crystal  space group  system  method  remark  result  measured
Ba2YO4  No. 139  -  r2SCAN meta-GGA  doubtful: two programs disagree under PBEsol  density of states within about 0.2 eV of the Fermi energy 1.286 states/eV per atom  -
Nb10CoRh  C2/m  +3% biaxial strain in the (100) plane  PET-OMat-S (machine-learned potential)  -  atomic volume 17.8 A^3/atom  -
trihafnium tetranitride  No. 62  -  r2SCAN meta-GGA  -  atomic volume 12.1 A^3/atom  Hf3N4 (I-43d): volume 10.75 Å³/atom (diffraction)
BeHgS2  No. 115  -2.25% [001] uniaxial strain, lateral dimensions fixed  GLLB-SC  -  calculated bandgap energy 2.28 eV  -
Au2NiGa  No. 123  same cell size and shape as Ir2NiGa  PBEsol+SOC  -  magnetic moment 0.00 μB/atom  -
Hf2GaBi3  No. 115  at p = 3 GPa  HSE06 hybrid DFT  -  calculated bandgap energy 0.00 eV  -
Pb2SnS2Te  P-3m1  +2.4% uniaxial strain along [0001], other dimensions held  PET-OMAD-S (machine-learned potential)  -  total energy per atom referenced to zero strain 3.289 meV atom⁻¹; tension-positive uniaxial stress 1.594 GPa  -
Zr2MgAl  No. 65  -  DFT (PBEsol)  -  crystallographic density D_x 4.869 g cm⁻³; average nearest-neighbor distance ⟨d_NN⟩ 3.034 angstrom; lattice parameter a 6.171 angstrom; cell length b 8.497 angstrom; c 3.040 angstrom; average distance from the Mg site to its 12 nearest neighbors 3.043 angstrom  -
CaGe2Si2  No. 194  -  DFT (PBEsol)  -  ρ(300 K) 41.2 micro-ohm cm  -
NbOsSb  No. 216  -  DFT (PBEsol)  -  frequency of the lowest Γ-point optical mode (negative values denote imaginary frequencies) 189.8 cm⁻¹  -
CdNiSnSe4  No. 82  same cell size and shape as CdZnSnSe4  HSE06 hybrid DFT  -  magnetic moment 0.29 μB/atom  -
elemental nitrogen  No. 194  ε_[11-20] = +3%, uniaxial  HSE06+D3  doubtful: two programs disagree under rev-vdW-DF2  c 7.380 angstrom  unstrained N2 (hexagonal, P63/mmc): a = 4.03, c = 6.59 Å (39 K)
D019 Mn3Sn  -  -  r²SCAN+rVV10  -  density of states within about 0.2 eV of the Fermi energy 0.769 states/eV per atom; spin polarization near the Fermi level -51.05 %; max. atomic spin moment m_s 3.776 μ_B  ordered moment 3 μB (hexagonal, AB-stacked breathing kagome, for Mn, neutron diffraction)
Ta2AgF12  No. 2  -  r²SCAN+D3(BJ)  -  density of states within about 0.4 eV of the Fermi energy 0.195 states/eV per atom  -
delafossite PdCoO2  -  -  PET-MAD-S 1.6 (machine-learned potential)  -  atomic volume 10.2 A^3/atom  -
Al3PSb2  No. 119  -  r2SCAN meta-GGA  -  frequency of the lowest Γ-point optical mode (negative values denote imaginary frequencies) 66.53 cm⁻¹; average κ_L at 300 K 32.91 W/m-K; lattice thermal conductivity κ_⊥ (normal to c) at 300 K 36.33 W/m-K; Tr(κ_L)/3 at 300 K with zero isotopic mass variance 33.70 W/m-K  -